Y6CSe3S2(0 1 0) surface in C2/m, No. 12, 5.8 Å thick / DFT (LDA) / E_vac − E_F: 3.23 eV
MnK2Cl4Br2 in I4/mmm, No. 139 / DFT-PBEsol (remark: without LO-TO splitting) / ω_max(Γ): 347 cm-1
SnMgSr(0 0 1) surface in Pnma, No. 62, 13.1 Å thick / DFT (r2SCAN) / E_vac − E_CBM: 2.14 eV
W5MoNb4Ta2 in Cm, No. 8 / DFT (r2SCAN) / average distance between Mo and its 8 nearest neighbours: 2.786 Å / average distance between W and its 8 nearest neighbours: 2.794 Å
AgVZr in P4/nmm, No. 129, point defect W_V, substitution level 1/8 / r2SCAN-L / density of electronic states g(E) within roughly 0.4 eV on either side of the Fermi level: 0.886 states/eV per atom
Ta3VSe10 in Pm / r2SCAN+rVV10 (remark: doubtful: it includes the strain energy of another functional's geometry) / ΔH_mix relative to V2Se5 (Pmmn) and Ta2Se5 (Pmmn): 3.860 meV atom⁻¹
IrMgRbCl6 in P312, No. 149, point defect v_Cl⁰, relative to the pure elements, supercell of 27 atoms / DFT-PBEsol / E_f: 3.01 eV
Al2AuPtCa in Fmm2, No. 42 / r2SCAN-L / calculated E_gap: 0.00 eV
TaZrSi(1 0 0) surface in P4/nmm, No. 129, 5.7 Å thick / DFT (r2SCAN) / specific surface energy: 2.56 J/m^2
Al6CuPt in Pmmm, No. 47 / optB88-vdW / density of electronic states g(E) within roughly 0.4 eV on either side of the Fermi level: 0.354 states/eV per atom
OsCoF6(11-20) surface in R-3, No. 148, 10.4 Å thick / DFT-PBEsol / largest atomic spin magnetic moment: 2.602 μ_B
Cu6Ag(1 0 0) surface in Immm, No. 71, 5.3 Å thick / DFT-PBEsol / density of electronic states g(E) within roughly 0.2 eV on either side of the Fermi level: 0.409 states/eV per atom
Sn4TiS2Se8 in P3m1, No. 156, point defect S_Se⁰ (site 2 of 8), relative to the pure elements, supercell of 60 atoms / TM (remark: doubtful: it includes the strain energy of another functional's geometry) / E_f: -0.18 eV
Rh2ZnGe in Fm-3m, neutral Ge vacancy, 32-atom cell, from the pure elements / OFR2 (remark: doubtful: it includes the strain energy of another functional's geometry) / E_f: 0.89 eV
Ga8P7As in P3m1, No. 156, point defect v_P⁰ (site 6 of 7), relative to the pure elements, supercell of 48 atoms / hybrid DFT (HSE06) (remark: doubtful: it includes the strain energy of another functional's geometry) / E_f: 3.99 eV
Zn7HgS7Te in Pm, No. 6 / hybrid DFT (HSE06) / calculated maximum gap around the Fermi energy: 1.478 eV / calculated E_LUMO − E_HOMO: 1.478 eV
ZnMg5Hg2Cd2Se10 in Pm, No. 6 / PET-OMAD-S (machine-learned potential) / G_H: 13.82 GPa / Young's modulus (Voigt–Reuss–Hill average): 37.85 GPa / ω_max(Γ) of the simulation cell: 305.8 cm-1 / ΔH_mix relative to CdHgZn3Se5 (R3m) and CdHgMg3Se5 (R3m): 3.443 meV atom⁻¹ / Hill-averaged Poisson ratio: 0.370 / polycrystalline longitudinal elastic wave velocity v_l: 3.660 km/s
Mn2SSe2 in R-3m / DFT (LDA) / mean atomic volume: 16.4 Å3/atom
LuHCl, point defect F_H in a sheet, substitution level 1/8 / r2SCAN+rVV10 (remark: doubtful) / E_vac − E_F: 3.24 eV
Hf2CN in P4/nmm, No. 129 / DFT (r2SCAN) / formation energy per atom: -1.57 eV atom⁻¹
stibnite Sb2S3 in Pnma / MACE-MPA-0+D3(BJ) (machine-learned potential) / mean atomic volume: 24.0 Å3/atom; vs lab value: volume = 24.38 Å³/atom (293 K, diffraction)
NiHf4Si in P4/mcc, No. 124 / HISS / density of electronic states g(E) within roughly 0.4 eV on either side of the Fermi level: 0.660 states/eV per atom
Sn2PbS3(11-20) surface in P-3m1, No. 164, 4.1 Å thick / DFT-PBEsol / specific surface energy: 0.20 J/m^2
TiMn2Ga3, (100) film, about 8 Å thick ({110} on the underlying tetragonal axes), with Al for the outermost Ga / DFT (r2SCAN) (remark: doubtful) / density of electronic states g(E) within roughly 0.2 eV on either side of the Fermi level: 0.558 states/eV per atom / near-E_F spin polarization: -17.50 % / largest atomic spin magnetic moment: 3.750 μ_B